Simulation summary

zinc-blende SnGe, neutral tin vacancy defect, 32-atom cell by GGA-PBE → average outward displacement of the defect's nearest neighbors -0.512 Å, maximum change in position of a host atom 0.512 Å
aluminum hafnium zirconium carbide (Al4HfZrC5) [R3m] by GGA-PBEsol → N(E) within ~0.4 eV of EF 0.158 states/eV per atom, E_mix (ref. Al4Zr2C5 and Al4Hf2C5, both R-3m) 0.262 meV atom⁻¹
Ge5SiN8 [I-4], O substituting for N (next to 2 Ge and 1 Si), 6.25% O by r²SCAN → unit-cell edge length a 6.853 Å, lattice parameter c 6.672 Å, doped-site bond distance d_avg, averaged over the 3 nearest neighbours 1.975 Å, relative change in mean atomic volume 1.833 %
CdMgSTe [P3m1] by r²SCAN → atomic volume 29.1 Å3/atom
GeSi5N8 [Pm] by GGA-PBEsol → unit-cell edge length a 7.678 Å, cell length b 2.939 Å, lattice parameter c 7.701 Å
In4Se3S [Cm], isolated sheet, 2 layers by r²SCAN+D4 → calculated min. direct gap 1.550 eV
1T-tantalum disulfide, isolated sheet, 2 layers by PBE+D3(BJ) → N(E) within ~0.2 eV of EF 0.488 states/eV per atom
magnesium zinc tin selenide (MgZnSnSe4) [I-4], gallium at the magnesium position, 1 in 5 by GGA-PBEsol → unit-cell edge length a 5.638 Å, lattice parameter c 11.39 Å, doped-site bond distance d_avg, averaged over the 4 nearest neighbours 2.434 Å, relative change in mean atomic volume -2.244 %
MoSiC2 [P-4m2], antimony at the molybdenum position, 1 in 8 by GGA-PBEsol → N(E) within ~0.4 eV of EF 0.584 states/eV per atom
ScBiSb2Te6, neutral tellurium vacancy defect (site 4 of 6) in a sheet, 20-atom cell by GGA-PBE (remark: doubtful) → IP 4.69 eV
Cd2Zn2Se3S [Fmm2] by Stillinger-Weber (force field) → atomic volume 24.4 Å3/atom
bcc Fe [Im-3m], Co substituting for Fe, 1 in 32 by GGA-PBE → unit-cell edge length a 2.833 Å, doped-site bond distance d_avg, averaged over the 8 nearest neighbours 2.450 Å, relative change in mean atomic volume 0.342 %
HfC, (001) film, about 12 Å thick, with Nb for the outermost Hf by r²SCAN → E_vac − EF 3.63 eV
LaPd2Si2 [I4/mmm], (100) surface, 4.3 Å film by PET-MAD-S 1.6 (machine-learned potential) → surface energy per unit area 1.39 J m⁻²
MnCoAl2 intermetallic [P4/mmm], (110) face, 5.9 Å film by GGA-PBEsol → N(E) within ~0.2 eV of EF 0.889 states/eV per atom, spin polarization around the Fermi energy -21.91 %, maximum spin magnetic moment on a single atom 2.866 Bohr magnetons
InGaAsSb [R3m], sulfur at the antimony position, 1 in 7 by GGA-PBE → N(E) within ~0.4 eV of EF 0.123 states/eV per atom
Au3AgIn intermetallic [P3m1], (11-20) face, 9.2 Å film by GGA-PBE → surface energy per unit area 0.62 J m⁻²
B33 ZrNi [Cmcm] by GGA-PBE → unit-cell edge length a 3.302 Å, cell length b 9.988 Å, lattice parameter c 4.075 Å, density ρ 7.411 g/cm^3, mean nearest-neighbor separation 2.654 Å, shortest interatomic distance d_min 2.627 Å; vs expt.: a = 3.268, b = 9.937, c = 4.101 Å (diffraction, on the paper's own axes)
(0001)-oriented hexagonal sodium bismuthide surface [P63/mmc], 5.6 Å film by PET-MAD-S 1.6 (machine-learned potential) → surface energy per unit area 0.34 J m⁻²
RbAlO2 (rubidium aluminate) [Pna21], (100) face, 8.5 Å film by HSE06@PBE → EA 0.66 eV
gallium aluminum oxide (GaAl3O6) [R-3], (11-20) face, 9.7 Å film by r²SCAN → EA 3.92 eV
Hf3SnSe2S6 [C2/m] by r²SCAN+D3(BJ) → atomic volume 23.5 Å3/atom
Zn4GeSiO8 [I-4], neutral interstitial silicon, 28-atom cell, from the pure elements by MACE-MPA-0 (machine-learned potential) → formation energy E_f 2.74 eV
3R-molybdenum disulfide [R3m] by LDA → atomic volume 16.8 Å3/atom; vs expt.: volume = 17.73 Å³/atom (diffraction)